With PBE, we obtain for Co5Cu [P-3m1] a density of states within about 0.2 eV of the Fermi level of 1.060 states/eV per atom, a spin polarisation near the Fermi level of -70.10 % and a largest spin moment on one atom of 1.655 μB.
Calculations on orthorhombic Sn3Ge3N8 [Imm2, orthorhombic] with PBE (remark: doubtful: the gap is so narrow that the bands may be inverted) yield a mean electron effective mass of 0.10 m_e.
With PBEsol, we obtain for rhombohedral PtNi3 [R-3m, rhombohedral] (ferromagnetic configuration) a formation energy of 0.04 eV/atom.
With r²SCAN, we obtain for rhombohedral CdInAlO4 [R3m, rhombohedral] (remark: doubtful: it includes the strain energy of another functional's geometry) a formation energy of -2.15 eV/atom.
Calculations on orthorhombic ZrTiSi4 [F222, orthorhombic] ([001] axis strained uniaxially by +3%) with PET-MAD-S 1.6 (machine-learned potential) yield a volume of 15.6 Å³/atom.
Calculations on GaAlNAs [Pmm2] (+1.5% uniaxial strain along [100]) with PBE yield a volume of 16.7 Å³/atom.
Calculations on monoclinic Cs2BiSbTe4 [C2/m, monoclinic] with r²SCAN yield a calculated smallest direct gap of 1.540 eV.
Calculations on SnSiO4 [P2] (at 6 GPa) with MACE-MPA-0 (machine-learned potential) yield a volume of 11.4 Å³/atom.
Calculations on α′-Ag3In with r²SCAN (remark: without LO-TO splitting) yield a highest zone-center phonon frequency of 147 cm-1.
Calculations on orthorhombic SrYIr4C4 [F222, orthorhombic] with PBEsol yield a density of states within about 0.2 eV of the Fermi level of 0.441 states/eV per atom.
Calculations on rhombohedral MgZnSn2O6 [R3, rhombohedral] (external pressure of 4 GPa) with rigid-ion Morse (force field) yield a volume of 11.1 Å³/atom.
With PET-OMat-S (machine-learned potential), we obtain for orthorhombic HfNbW2Si4 [Pmm2, orthorhombic] a volume of 16.1 Å³/atom.
With GFN1-xTB (tight binding), we obtain for monoclinic GeSi11 [C2, monoclinic] (sheared by +0.75% between the [100] and [010] axes) a mean electron effective mass of 0.37 m_e.
With PBEsol, we obtain for rhombohedral GaAlN2 [R3m, rhombohedral] a density of 4.430 g/cm³, a mean distance to the nearest neighbour of 1.741 Å, a lattice constant a of 3.112 Å, a lattice constant c of 16.73 Å and a mean distance from the N site to its 4 nearest neighbours of 1.848 Å.
With r²SCAN, we obtain for orthorhombic NbRhCoAg [Pmmm, orthorhombic] (+2% biaxial strain parallel to (001)) a volume of 14.7 Å³/atom.
Calculations on FeCoW2O8 [P2] (+3% biaxial strain in the (001) plane, other dimensions held) with PBE yield a net magnetic moment of 0.58 μB/atom.
With PBE, we obtain for InGaPBi [P3m1] a mean Fermi velocity of 3.706 10⁵ m/s.
With SevenNet-l3i5 (machine-learned potential), we obtain for rhombohedral YSc2GaN4 [R3m, rhombohedral] (ordering with R3m symmetry, 30% of pairs unlike) a volume of 11.9 Å³/atom.
Calculations on Ag5CuSn2 [Pmm2] with PW91 yield a density of states within about 0.2 eV of the Fermi level of 0.285 states/eV per atom, a shear modulus (Hill average) of 24.29 GPa, a Young's modulus (Hill average) of 66.50 GPa, a Poisson's ratio (Hill average) of 0.369, a longitudinal speed of sound in a polycrystal of 3.552 km/s and a transverse speed of sound in a polycrystal of 1.619 km/s.
Calculations on Sn3Pb2Si [P3m1] (on the lattice of Sn3Ge2Si) with LDA yield a density of states within about 0.2 eV of the Fermi level of 0.071 states/eV per atom.
Calculations on tetragonal Pb2CaTa3O9 [P4/mmm, tetragonal] with PW91 yield a density of states within about 0.4 eV of the Fermi level of 0.356 states/eV per atom.
With LDA, we obtain for tetragonal Ba2ZrTiO6 [P4mm, tetragonal] ([100] axis strained uniaxially by -2%) an energy relative to the unstrained cell of 4.568 meV/atom and a uniaxial stress, positive in tension of -5.566 GPa.
With PBEsol, we obtain for Zn2ScAl3O8 [R-3m] a lattice constant a of 5.782 Å, a lattice constant c of 14.61 Å, a density of 4.529 g/cm³, a mean distance to the nearest neighbour of 1.943 Å, a shortest distance from Sc to its first shell of neighbours of 2.065 Å and a longest distance from Sc to its first shell of neighbours of 2.065 Å.
With LDA, we obtain for In3GaAs2Bi2 [R3m] a bulk modulus of 49 GPa.
Calculations on monoclinic GdGa2AlO6 [Cm, monoclinic] (external pressure of 3 GPa) with PBE yield a largest spin moment on one atom of 6.769 μB.
With CHGNet 0.3.0 (machine-learned potential), we obtain for Ag4Cu3Al [Pmm2] (+3% biaxial strain in the (100) plane, other dimensions held) an energy relative to the unstrained cell of 17.67 meV/atom and a mean in-plane stress, positive in tension of 5.396 GPa.
With PET-OMat-S (machine-learned potential), we obtain for orthorhombic BaTeF6 [Fdd2, orthorhombic] ([010] axis strained uniaxially by -1%) a volume of 17.2 Å³/atom. Measurements on unstrained BaTeF6 (Fdd2) find a volume of 16.11 Å³/atom (diffraction).
With PBE, we obtain for monoclinic WVO4 [P2/m, monoclinic] a transverse speed of sound in a polycrystal of 3.848 km/s and an elastic Debye temperature of 577.4 K.
With PBE, we obtain for cubic Mo6Co6B [Fd-3m, cubic] a volume of 12.4 Å³/atom.
With HSE06@PBE, we obtain for YAl4GaN6 [P3m1] a calculated smallest direct gap of 3.889 eV.
Calculations on orthorhombic In2Al2N3P [Pmm2, orthorhombic] (at the lattice parameters of Ga2Al2N3P) with MS2 yield a density of states within about 0.2 eV of the Fermi level of 0.052 states/eV per atom.
With SevenNet-0+D3(BJ) (machine-learned potential), we obtain for Mg2Cd2Zn3Te7 [R3m] (remark: without LO-TO splitting) a highest zone-center phonon frequency of 276 cm-1.